DFT results

r2SCAN+D3(BJ)-ATM predicts that Cs2HfCl4Br2 in I4/mmm (remark: without LO-TO splitting) has a highest Γ-point phonon frequency of 310 cm⁻¹.
PBEsol predicts that Rb4AuCl3 in Pm-3m has a ΔHf of -1.5 eV/atom.
LDA gives GePb3 in I-42d an atomic volume of 33 A^3/atom.
r2SCAN gives TaNiCo in P63/mmc an elastic modulus C33 of 434.8 GPa, an elastic modulus C44 of 36.41 GPa, a Voigt-Reuss-Hill Poisson ratio ν_VRH of 0.392, a polycrystalline longitudinal sound velocity of 4.948 km s⁻¹, a transverse sound velocity vt of the polycrystalline aggregate of 2.086 km s⁻¹ and a Debye temperature derived from elastic moduli of 301.1 K.
HISS+SOC predicts that SrAgNiZn in R3m has a computed Eg of 0.0 eV.
MS1 predicts that GaAl2N2P in Cm has a computed Eg of 0.0 eV.
BEEF-vdW gives ordered In0.4Al0.4Ga0.2Sb0.8As0.2 in Imm2 an atomic volume of 32 A^3/atom.
mBEEF gives Ca2LaNbO6 in R3 (at 8 GPa) an atomic volume of 14 A^3/atom.
r2SCAN gives TaRuRh2 in P4/mmm a N(E) within ~0.2 eV of EF of 0.741 states/eV per atom and an average vF of 4.868 10⁵ m/s.
PBEsol predicts that ordered Sr0.5Ca0.5Te in R-3m has an atomic volume of 34 A^3/atom.
PBEsol gives ScPt2Cd in I-4m2 a ΔHf of -0.8 eV/atom.
Experiment gives GaP0.6As0.4 (alloy, F-43m) at ambient pressure a band gap of 2.1 eV (300 K). DD-r2SCANH+SOC predicts that ordered GaP0.6As0.4 in Cm (at 2 GPa) has a computed Eg of 2.0 eV.
r2SCAN predicts that BaMg4Sn2Si in P4/mmm (on the lattice of BaMg4Ge2Si) has a mean nearest-neighbour distance of 2.840 Å and an average nearest-neighbor distance at the 5-coordinate Sn site of 2.760 Å.
LDA predicts that MgBe3Se4 in P-43m has a ΔHf of -0.9 eV/atom.
PET-OMat-S (machine-learned potential) predicts that Ta3W2Mo in Cmmm has a ΔHf of -0.1 eV/atom.
rev-vdW-DF2 predicts that Hf2WPd in P4/mmm (+4.5% uniaxial strain along [110], other dimensions held) has a N(E) within ~0.2 eV of EF of 0.740 states/eV per atom, an average vF of 4.113 10⁵ m/s, a strain energy of 28.03 meV atom⁻¹ and a stress along the uniaxial loading direction (positive for tension) of 10.23 GPa.
r2SCAN+D3(BJ)-ATM predicts that SnC in P42/mnm (+1% uniaxial strain along [001]) (remark: doubtful) has a one-third of the trace of the high-frequency dielectric tensor of 8.877 and a long-wavelength index of refraction (isotropic average) of 2.979.
PBEsol gives Rb2TlInO4 in P2/m (+2% biaxial strain in the (010) plane) a strain energy of 5.806 meV atom⁻¹ and an average of the two in-plane principal stresses (tension taken as positive) of 2.840 GPa.
In experiments on GaTe (C2/m), the volume is 29.94 Å³/atom (diffraction). BEEF-vdW predicts that rock-salt GaTe in Fm-3m has an atomic volume of 27 A^3/atom.
optPBE-vdW gives Ti2VRh in P4/mmm a ΔHf of -0.5 eV/atom.
r2SCAN gives La2Al2Se in R-3m a basal-plane resistivity due to electron-phonon scattering at 300 K of 61.23 μΩ-cm, an e-ph resistivity at 300 K (I ∥ c) of 66.58 μΩ-cm, a λep of 0.380 and a mean free path le of conduction electrons at 300 K of 5.432 nm.
HSE06 gives Cu10AgAu in C2/m a computed Eg of 0.0 eV.
HSE06 predicts that ordered Cd0.6Zn0.4Se0.2S0.6Te0.2 in Cm has an atomic volume of 25 A^3/atom.
PBEsol gives Cu2InGaO4 in P2/m an electron band mass of 0.47 m_0.